Calculated properties

When BiPCr2O6 (R3) is calculated with PBE (remark: not the ground state), the largest local magnetic moment (spin contribution) is 2.321 Bohr magnetons and the directionally averaged hole effective mass (harmonic mean) is 4.342 mₑ.
When delta-TiCu (P4/mmm) is calculated with vdW-DF-cx (remark: without LO-TO splitting), the highest-frequency Γ mode without LO–TO splitting is 248 cm^-1.
We ran r2SCAN on VCoSi (F-43m) and found that its me* is 0.40 mₑ.
When TiSnPb2O6 (R3m) is calculated with PBE (remark: doubtful), the me* is 0.43 mₑ.
We ran SevenNet-0 (machine-learned potential) on In3Br2I (P-6m2) (remark: without LO-TO splitting) and found that its highest-frequency Γ mode without LO–TO splitting is 95 cm^-1.
When InGaN2 (P4/mmm) (at 10 GPa) is calculated with PBEsol+D3(BJ), the mean atomic volume is 10.5 Å^3/atom.
We ran GW (G0W0 from LDA) on AlTaO4 (Cmmm) and found that its calculated Eg is 3.73 eV.
When Nb3TaO8 (Pmmm) ((010) biaxial strain, ε = +2%) is calculated with PBE, the DOS within ~0.4 eV of EF is 0.507 states/eV per atom, the ΔE vs. the undeformed cell is 15.11 meV/atom and the average in-plane normal stress (+ tensile, − compressive) is 9.681 GPa.
When YSc2In2N5 (Immm) is calculated with MACE-MPA-0+D3(BJ) (machine-learned potential), the mean atomic volume is 12.4 Å^3/atom.
When Al2NiRu (P4/mmm) ((110) biaxial strain, ε = -1%) is calculated with PBEsol, the DOS within ~0.2 eV of EF is 0.346 states/eV per atom, the mean Fermi speed is 5.368 10⁵ m/s, the ΔE vs. the undeformed cell is 3.449 meV/atom and the average in-plane normal stress (+ tensile, − compressive) is -4.358 GPa.
When lithium gallium telluride (R3m) is calculated with PBEsol (remark: doubtful), the DOS within ~0.2 eV of EF is 0.053 states/eV per atom.
We ran PW91 on TaReS4 (P-6m2) (on the lattice of TaReSe4) and found that its DOS within ~0.2 eV of EF is 0.652 states/eV per atom.
We ran PBE+D3(BJ) on Mg2BiCl (R3m) and found that its E_form is -0.63 eV/atom.
When AlNiCoIr (F-43m) is calculated with PW91, the DOS within ~0.2 eV of EF is 0.768 states/eV per atom, the mean Fermi speed is 2.543 10⁵ m/s, the DOS spin polarization near EF is -58.03 % and the largest local magnetic moment (spin contribution) is 1.301 Bohr magnetons.
When Ti3ZrO8 (C222) (shear strain of +3.6% between the [100] and [010] directions) is calculated with r2SCAN (remark: doubtful: the cells may differ in a second way, such as a distortion that only some of them made, so their differences needn't come from the stated change), the calculated minimum direct band gap is 2.681 eV.
We ran PBEsol on Zr2SnSrO6 (P4/mmm) and found that its mean atomic volume is 14.1 Å^3/atom.
We ran PBEsol on lead sesquioxide (Cmcm) and found that its lattice constant a is 3.351 Å, its unit-cell parameter b is 11.08 Å, its c-axis length is 8.158 Å, its density ρ is 10.14 g cm⁻³, its average nearest-neighbor distance is 2.246 Å and its d_min(Pb–first shell) is 2.210 Å. Measurements on Pb2O3 (P21/c) find a density of 10.05 g/cm³ (298 K).
We ran MACE-MPA-0 (machine-learned potential) on beta′-AgZn (Pm-3m) and found that its Voigt–Reuss–Hill shear modulus is 19.88 GPa, its Young's modulus (Voigt–Reuss–Hill average) is 55.44 GPa, its elastic tensor component C11 is 92.99 GPa, its elastic tensor component C12 is 84.50 GPa, its elastic tensor component C44 is 47.83 GPa and its Poisson's ratio (Voigt–Reuss–Hill average) is 0.394. As measured, it has a C11 of 101.9 GPa (ultrasonic pulse-echo data of Matsuo 1980) and a C44 of 54.8 GPa (ultrasonic pulse-echo data of Matsuo 1980).
When SnCu2Ag (P4/mmm) is calculated with PBE, the mean atomic volume is 16.3 Å^3/atom.
When CuLi3 (Pm-3m) is calculated with WC, the bulk elastic modulus is 30 GPa.
When rock-salt ZrN (Fm-3m) (+3% biaxial strain in the (001) plane, other dimensions held) is calculated with PET-OMAD-S (machine-learned potential), the ΔE vs. the undeformed cell is 37.03 meV/atom and the average in-plane normal stress (+ tensile, − compressive) is 15.51 GPa.
When PbSi5Ge4C2 (Cm) ((001) biaxial strain, ε = +1%) is calculated with r2SCAN, the longest center-to-vertex distance in the Pb coordination polyhedron is 2.661 Å and the (001) out-of-plane strain is -0.420 %.
We ran rev-vdW-DF2 on W2Se3Te (P3m1) and found that its mean atomic volume is 21.7 Å^3/atom.
We ran PBE on TlYO3 (R32) and found that its lowest optical phonon frequency at Γ (imaginary shown as negative) is 92.83 cm^-1.